First-principles data

Formula  Space group  System  Theory  Remark  Result  expt.
Mo1 Nb1 S6 Ti1  P3m1  under biaxial strain of -2% in the (0001) plane  r²SCAN+D3(BJ)  -  strain perpendicular to the (0001) plane 0.757 %  -
Ni5 Pr1  P6/mmm  -  DFT (PBEsol)  -  unit-cell parameter a 4.787 Å; cell length c 3.927 Å; crystallographic density D_x 9.254 g/cm3; ⟨d_NN⟩ 2.458 Å; minimum first-shell distance around Pr 2.764 Å; d_max from Pr to its first coordination shell 3.096 Å  a = 4.971, c = 3.972 Å (diffraction), density 8.55 g/cm³ (CaCu5 type, X-ray density from lattice constants)
Al1 As8 Ga3 In4  P-4m2  -  DFT (PBEsol)  -  median optical transition energy E_med 3.544 eV  -
delafossite AgScO2  R-3m  -  HSE06 hybrid DFT  -  E_f -2.40 eV per atom  -
Ge2 Mg1 O4 Zn1  Pmm2  -  r²SCAN+D3(BJ)  -  E_f -1.47 eV per atom  -
Sn1 V2  I4/mmm  under biaxial strain of +3% in the (001) plane  mBEEF  -  volume 15.9 Å^3/atom  -
Cl5 In1 Mg1  Immm  -  DFT (PBEsol)  -  median optical transition energy E_med 8.021 eV  -
Ba2SnWS6  Pmn21  -  r2SCAN meta-GGA  doubtful  electron effective mass 1.88 m_e  -